When bulk LaSb (NaCl type, Fm-3m) is measured, the band gap is 0 eV (a metal, no gap). Within PBEsol, the rock-salt LaSb(0 0 1) surface (16.1 Å film) is found to have a calculated bandgap energy of 0.0 eV.
Within HSE06@PBE, Mg2In3AlO8 in R-3m is found to have a calculated bandgap energy of 3.7 eV.
Experimentally, bulk Ge2SSe (alloy, Pnma) has a band gap of 1.38 eV (polarised absorption and photoreflectance). A sheet of Ge2SSe in Pmc2_1 (3 layers) was studied in HSE06@PBE, where its calculated bandgap energy equals 1.5 eV.
As measured, SnSSe (alloy, P-3m1) has a band gap of 1.59 eV (nanostructure, diffuse reflectance). Within r2SCAN+D3(BJ), a sheet of 1T-SnSSe (4 layers) is found to have a calculated bandgap energy of 0.7 eV.
the In2AlAs3(11-20) surface in P3m1 (6.4 Å film) was studied in HSEsol, where its calculated bandgap energy equals 1.0 eV.
When bulk In3PAs2 (alloy, F-43m) is measured, the band gap is 0.7 eV (0 K, transmission edge and photoluminescence). the In3PAs2(11-20) surface in P3m1 (8.5 Å film) was studied in HSE06, where its calculated bandgap energy equals 1.7 eV.
Experimentally, bulk MgO (rock-salt, Fm-3m) has a band gap of 7.8 eV (approximate). Within PBE, the MgO(1 1 0) surface (6.0 Å film) is found to have a calculated bandgap energy of 2.0 eV.
Within TPSS, Y3ScGaInN6 in Cm is found to have a calculated bandgap energy of 0.9 eV.
Experiment gives bulk RuSi (P213) a band gap of 0.31 eV (activated resistivity). the FeSi-type RuSi(0 0 1) surface in P2_13 (11.7 Å film) was studied in HSEsol, where its calculated bandgap energy equals 0.0 eV.
Within WC, InAlS2O in C2 is found to have a calculated bandgap energy of 0.2 eV.
Within HSE06, MgIn6HfO12 in C2 is found to have a calculated bandgap energy of 2.6 eV.
Within PBE, the BaLa2ZrO6(0 0 1) surface in P2_1/c (6.0 Å film) is found to have a calculated bandgap energy of 3.0 eV.
Measurements on GeO2 (P3121) find a band gap of 6.6 eV (hexagonal, quartz type). Within HSE03, quartz-type GeO2 is found to have a calculated bandgap energy of 4.8 eV.
The (11-20) surface of Ge2SbAuTe5 in P3m1 (4.2 Å film) was studied in LDA, where its calculated bandgap energy equals 0.4 eV.
Within PBEsol, the HfMoAs4(0 1 0) surface in Cm (6.7 Å film) is found to have a calculated bandgap energy of 0.0 eV.
Within r2SCAN+D3(BJ), a sheet of W3S5Se in Cm (2 layers) is found to have a calculated bandgap energy of 1.4 eV.
In experiments on bulk LaGa2 (P6/mmm), the band gap is 0 eV (a metal, no gap). Within PBEsol, the LaGa2(0 0 1) surface in Imma (4.2 Å film) is found to have a calculated bandgap energy of 0.0 eV.
Within PBE, YF3 in Pm-3m is found to have a calculated bandgap energy of 7.2 eV.
Within PBE0@PBE, a (010) film of CaF2 (about 8 Å thick, with Br for the outermost F) is found to have a calculated bandgap energy of 4.7 eV.
In the lab, bulk GaP (cubic, F-43m) shows a band gap of 2.26 eV (300 K). The (110) surface of zinc-blende GaP in F-43m (9.7 Å film) was studied in WC, where its calculated bandgap energy equals 0.9 eV.
the GeSiO4(0 0 1) surface in P2_1 (7.1 Å film) was studied in PBE, where its calculated bandgap energy equals 2.7 eV.
When Tl3AsSe3 (R3m) is measured, the band gap is 1.3 eV. Tl3AsSe3 in R3m was studied in HSE06@PBE, where its calculated bandgap energy equals 0.7 eV.
Within GW (G₀W₀@PBE), AlIn2GaAs3P in Cm is found to have a calculated bandgap energy of 1.1 eV.
Within r2SCAN+rVV10, YSc4Al2InN8 in Pm is found to have a calculated bandgap energy of 1.2 eV.
Within PBEsol, ZnHfO3 in R3c is found to have a calculated bandgap energy of 3.5 eV.
the PtNiGeSi(1 0 0) surface in Pmn2_1 (3.6 Å film) was studied in WC, where its calculated bandgap energy equals 0.0 eV.
Within HSEsol, the (11-20) surface of Al3NPAs in P3m1 (3.7 Å film) is found to have a calculated bandgap energy of 2.4 eV.
In the lab, BAs (F-43m) shows a band gap of 1.82 eV (cubic (zinc blende), single crystal, 300 K, UV-visible absorption). Within HSE03, c-BAs is found to have a calculated bandgap energy of 1.7 eV.
In experiments on ZrO2 (Fm-3m), the band gap is 5.8 eV (cubic fluorite, indirect). cubic ZrO2 was studied in HSEsol, where its calculated bandgap energy equals 5.0 eV.
Within PBE, the Mg6SiSnGe(1 0 0) surface in Imm2 (9.2 Å film) is found to have a calculated bandgap energy of 0.4 eV.
the Zn5S3SeTe(1 0 0) surface in Imm2 (8.0 Å film) was studied in PBEsol+D3(BJ), where its calculated bandgap energy equals 1.6 eV.
Measurements on bulk Sb2SeTe2 (alloy, R-3m) find a band gap of 0.42 eV (98 K, FTIR). Within vdW-DF-C09, a sheet of Sb2SeTe2 in R3m (1 layer) is found to have a calculated bandgap energy of 0.9 eV.